First-principles data

Compound & Space group & System & lab value & Method & Result \\
\hline
BGO (BGO) & - & at the r2SCAN geometry & band gap 4.1 eV (eulytite, 298 K, approximate) & G0W0@r²SCAN & calculated least direct gap 5.66 eV \\
alpha-VIr & - & - & - & revPBE+D3 & formation energy -0.5 eV per atom \\
neodymium ditelluride & #129 & - & volume 29.30 Å³/atom (diffraction) & r²SCAN+D3 & volume 31 Å³ per atom \\
hcp holmium & #194 & - & C33 80.15 GPa (α, hcp, single crystal, 300 K, adiabatic), C44 25.9 GPa (295 K, measured values compiled by Hearmon) & LAK & elastic constant C33 95.3 GPa; elastic constant C44 30.3 GPa; elastic constant C66 28.3 GPa \\
monoclinic thorium dicarbide & - & - & formation enthalpy -117 kJ/mol (α, monoclinic) & revPBE & formation energy -0.2 eV per atom \\
hexagonal yttrium monoaluminate & #194 & - & a = 3.678, c = 10.52 Å (hexagonal) & r²SCANh & lattice constant a 3.450 Å; lattice constant c 11.333 Å \\
huntite-type gadolinium ferroborate & - & - & volume 9.87 Å³/atom (297 K, diffraction) & vdW-DF2 & volume 11 Å³ per atom \\
yttrium indate & #185 & - & band gap 3.8 eV (powder, diffuse reflectance edge) & HSEsol & calculated band gap 3.6 eV \\
vacancy-ordered double perovskite rubidium hexabromotellurate(IV) & - & - & - & r²SCAN+rVV10 & formation energy -1.2 eV per atom \\
α-BeH2 & Ibam & - & - & vdW-DF3-opt2, Reuss's bound, as under hydrostatic pressure & bulk modulus 26 GPa \\
hexagonal trisodium antimonide & - & structure from r2SCAN with the rVV10 vdW correction & band gap 1.1 eV (hexagonal, Na3As type, n-type) & B3LYP & calculated least direct gap 1.49 eV \\
diamond cubic Si & Fd-3m & - & zone-centre TO phonon 521 cm⁻¹ (diamond, 298 K, degenerate with LO), zone-centre LO phonon 63 meV (300 K) & HSE06 hybrid DFT & TO phonon at Γ 528 cm⁻¹; LO phonon at Γ 528 cm⁻¹ \\